CoPt3GeSi3 [Pm] (under biaxial strain of -1.6% in the (010) plane) was studied in r²SCAN, where its a equals 5.333 Å, its b-axis length equals 3.623 Å, its lattice parameter c equals 5.915 Å, its volumetric mass density equals 11.64 g cm⁻³, its mean nearest-neighbor separation equals 2.353 Å and its minimum first-shell distance around Co equals 2.318 Å. Within PBEsol+DMFT, diiron silicide [P-62m] is found to have a computed bandgap energy of 0.00 eV. Ge5S3Te2 [Immm] was studied in DFT-LDA, where its lowest Γ-point phonon frequency excluding acoustic modes (imaginary reported as negative) equals -129.1 1/cm. C7H10O5 [P2_1] was studied in PET-MAD-S 1.6+D3(BJ) (machine-learned potential), where its volume equals 8.8 A^3/atom. Experimentally, it has a volume of 9.03 Å³/atom (100 K, diffraction). Within MACE-MPA-0 (machine-learned potential), TaV2Ge2 [P4/mbm] (ε_[100] = -1%, uniaxial) is found to have a volume of 14.7 A^3/atom. PbN3Br [P2_1/m] (lattice fixed to that of PbN3Cl) was studied in r²SCAN, where its median energy of optical excitations equals 5.628 eV. scandium oxide chloride [Pmmn] was studied in GLLB-SC, where its effective mass of electrons equals 1.30 m_0. Within rVV10, VMo2Se2Te4 [P3m1] is found to have a magnetic moment of 0.11 μB per atom. Hf2Sn3S4Se6 [P3m1] (under biaxial strain of +1.5% in the (0001) plane) was studied in TASK, where its orientationally averaged effective hole mass (harmonic average) equals 0.357 m_0. Within EV93, Dy2BiO2 [I4/mmm] (at 2.5 GPa) (remark: doubtful: the run may have ended in a false, metastable or unconverged electronic or spin state) is found to have an electronic density of states near the Fermi level (within about 0.2 eV) of 2.195 states/eV per atom and a spin polarisation near the Fermi level of -94.74 %. Within OFR2, Sc2OsAu [P4/mmm] is found to have a computed bandgap energy of 0.00 eV. Within PET-MAD-S 1.6 (machine-learned potential), Sc3YN2 [P6_3/mmc] (under biaxial strain of +2.4% in the (0001) plane) is found to have a total energy per atom referenced to zero strain of 14.41 meV atom⁻¹ and a half-trace of the in-plane stress tensor (compression negative) of 5.514 GPa. Within GGA-PBEsol, Cs2N3Cl [P4/mbm] is found to have a G_VRH of 8.55 GPa, a Young's modulus (Voigt–Reuss–Hill average) of 22.06 GPa, a c11 of 28.36 GPa, a c12 of 13.51 GPa and a c13 of 10.04 GPa. Sc6Ru3Ir2 [Immm] was studied in GGA-PBEsol, where its bulk elastic modulus equals 138 GPa. burnt lime was studied in PBE0, where its computed bandgap energy equals 6.04 eV. When it is measured, the band gap is 7.0 eV. Ru3Pd3Al5Sn [Cmm2] (under biaxial strain of -0.5% in the (001) plane) was studied in r²SCAN, where its d_max from Al to its first coordination shell equals 3.232 Å and its strain perpendicular to the (001) plane equals 0.440 %.